When NaLuS2 (R-3m) is measured, the volume is 21.49 Å³/atom (293 K, diffraction). With DFT-PBEsol, we obtain for the sodium lutetium sulfide NaLuS2 (#166) an atomic volume of 21.2 Å3/atom. Calculations on Fe5Pt3Ni2 (P4/mmm) with EAM (force field) yield a bulk modulus of 180 GPa. Experiment gives K2SnCl6 (P4/mnc) a = 7.058, c = 9.978 Å (diffraction). Experiment gives K2SnCl6 (cubic, Fm-3m) a density of 2.71 g/cm³. With DFT-PBE, we obtain for tetragonal K2SnCl6 (#128) a lattice parameter along the a axis of 7.182 angstrom, a cell parameter along the c axis of 10.52 angstrom, a crystallographic density D_x of 2.506 g/cm³ and an average nearest-neighbor distance ⟨d_NN⟩ of 2.662 angstrom. With DFT-PBEsol, we obtain for RbPbI2Br (#47) (remark: doubtful) an average electron effective mass of 0.48 m₀. With PW91, we obtain for GeO2 (Fm-3m) (at 6 GPa) an electronic DOS in a window of about ±0.2 eV centered on the Fermi energy of 0.028 states/eV per atom and an enthalpy difference with respect to the P6222 structure of 284.4 meV per atom. Calculations on PbGeCO (#156) with DFT-r2SCAN yield a ⟨v_F⟩ of 2.918 10⁵ m/s. With DFT-r2SCAN, we obtain for In4Ga2P3As3 (#8) (+3.6% shear, axes [001] and [010]) an average nearest-neighbor distance ⟨d_NN⟩ of 2.477 angstrom, a shortest Ga–neighbor distance in the first coordination shell of 2.376 angstrom and a d_max from Ga to its first coordination shell of 2.485 angstrom. With SevenNet-l3i5 (machine-learned potential), we obtain for KLaHf2O6 (Amm2) (at 4 GPa) an atomic volume of 13.8 Å3/atom. With DFT-PBEsol, we obtain for B2AsSb (#160) an atomic volume of 15.8 Å3/atom. Calculations on ordered SrHf0.5Ti0.5O3 (#25) ((010) in-plane biaxial strain of +1.5%) with r2SCAN+rVV10 (remark: doubtful) yield a harmonic mean of the directional hole effective masses of 1.323 m₀. Calculations on the gallium aluminum nitride Ga5Al2N7 (#166) with RPBE (remark: doubtful: it includes the strain energy of another functional's geometry) yield a formation energy from the elements of -0.33 eV per atom. In the lab, AgI (B3, F-43m) shows a longitudinal speed of sound of 2.28 km/s (polycrystal) and a transverse speed of sound of 0.86 km/s (polycrystal). In the lab, AgI (zincblende, F-43m) shows a Debye temperature of 134 K. In the lab, AgI (β, P63mc) shows a Poisson's ratio of 0.4. Calculations on rock salt AgI with GFN1-xTB (tight binding) yield a Poisson's ratio (Hill) of 0.370, a polycrystalline P-wave velocity of 3.478 km s⁻¹, an isotropic aggregate V_S of 1.578 km s⁻¹ and an elastic Debye temperature θ_D of 172.6 K. With DFT-PBEsol, we obtain for Ga2NP (#8) (uniaxial strain ε = +2% along [100]) a d_max from P to its first coordination shell of 2.446 angstrom and a mean transverse normal strain of -0.474 %. Calculations on the titanium hafnium molybdenum carbide Ti2HfMoC4 (#12) (uniaxial strain ε = +1.2% along [010]) with DFT-r2SCAN yield an atomic volume of 10.8 Å3/atom. With rSCAN, we obtain for Mo3IrPt2Si3 (P3m1) an electronic DOS in a window of about ±0.2 eV centered on the Fermi energy of 0.388 states/eV per atom. Calculations on ordered AlP0.5As0.25Sb0.25 (#111) (uniaxial strain ε = -1.2% along [110]) with GW (G₀W₀@PBE) yield a calculated minimum direct energy gap of 1.037 eV. Experimentally, unstrained AgAl (R-3m) has a volume of 17.18 Å³/atom (diffraction). With EAM (force field), we obtain for intermetallic AgAl (#6) ((001) in-plane biaxial strain of -1.5%) an atomic volume of 16.6 Å3/atom. With DFT (LDA), we obtain for K3NbO8 (I-42m) (remark: doubtful) a harmonic mean of the directional hole effective masses of 3.950 m₀. Experiment gives unstrained InGaO3 (P63/mmc) a volume of 11.42 Å³/atom (diffraction). With DFT-PBE, we obtain for the indium gallium oxide InGaO3 (#148) ((0001) in-plane biaxial strain of +1%) an atomic volume of 11.7 Å3/atom. Measurements on unstrained HgSe (F-43m) find a refractive index of 3.46 (at 589 nm). Measurements on unstrained HgSe (zincblende, F-43m) find an electronic permittivity of 15.9. Calculations on cinnabar-type HgSe ((10-10) in-plane biaxial strain of +4.5%) with DFT-PBEsol (remark: doubtful) yield a mean electronic dielectric constant ε_∞ of 12.17 and a directionally averaged long-wavelength refractive index of 3.489. With DFT-r2SCAN, we obtain for beta-CrPO4 (#63) ((001) in-plane biaxial strain of -1.5%) (remark: not the ground state) a calculated energy gap of 1.77 eV. With PET-OMAD-S (machine-learned potential), we obtain for the barium calcium tungsten oxide Ba2CaWO6 (#87) ((110) in-plane biaxial strain of +1.2%) an E_strain of 3.183 meV per atom and an average in-plane stress (tensile positive) of 2.828 GPa. Calculations on AlB3N2P2 (R3m) with BLYP yield a calculated energy gap of 1.11 eV. With DFT-PBE, we obtain for CsRb (P4/mmm) (+3% biaxial strain in the (100) plane, other dimensions held) an electronic DOS in a window of about ±0.2 eV centered on the Fermi energy of 1.001 states/eV per atom, a ⟨v_F⟩ of 4.654 10⁵ m/s, an E_strain of 3.323 meV per atom and an average in-plane stress (tensile positive) of 0.155 GPa. With DFT (LDA), we obtain for ordered Zr0.5Ti0.5Ge0.5Si1.5 (#5) ((001) in-plane biaxial strain of -2%) a lattice parameter along the a axis of 4.841 angstrom, a unit cell dimension b of 8.270 angstrom, a cell parameter along the c axis of 5.006 angstrom, a crystallographic density D_x of 5.594 g/cm³, an average nearest-neighbor distance ⟨d_NN⟩ of 2.586 angstrom and a shortest Si–neighbor distance in the first coordination shell of 2.568 angstrom. As measured, TiN (Fm-3m) has a formation enthalpy of -338 kJ/mol (fcc). Calculations on the titanium nitride TiN with DFT-r2SCAN yield a formation energy from the elements of -1.95 eV per atom. With HSE06@PBE, we obtain for a two-dimensional structure of tungsten telluride WTe2 an electron affinity of 3.31 eV. With DFT-PBEsol, we obtain for Ge3Si3N8 (C2) a lowest optical phonon frequency at Γ (imaginary shown as negative) of 177.8 1/cm and a mean electronic dielectric constant ε_∞ of 5.237. With revPBE, we obtain for the tin iron hydride Sn2FeH6 (#225) a calculated energy gap of 0.18 eV. Calculations on intermetallic CoAgCu2 (#12) ((001) in-plane biaxial strain of +2%) with DFT-PBE yield a d_max from Co to its first coordination shell of 2.694 angstrom and an out-of-plane strain normal to (001) of -2.593 %. Measurements on InP (P63mc) find a band gap of 1.42 eV (nanostructure, 300 K, photoluminescence). Calculations on wurtzite InP (P63mc) (+4.5% uniaxial strain along [0001]) with PBE0 yield a calculated minimum direct energy gap of 1.556 eV. Calculations on LiNbO3-type LiTaO3 with DFT-r2SCAN (remark: doubtful) yield a harmonic mean of the directional hole effective masses of 1.862 m₀.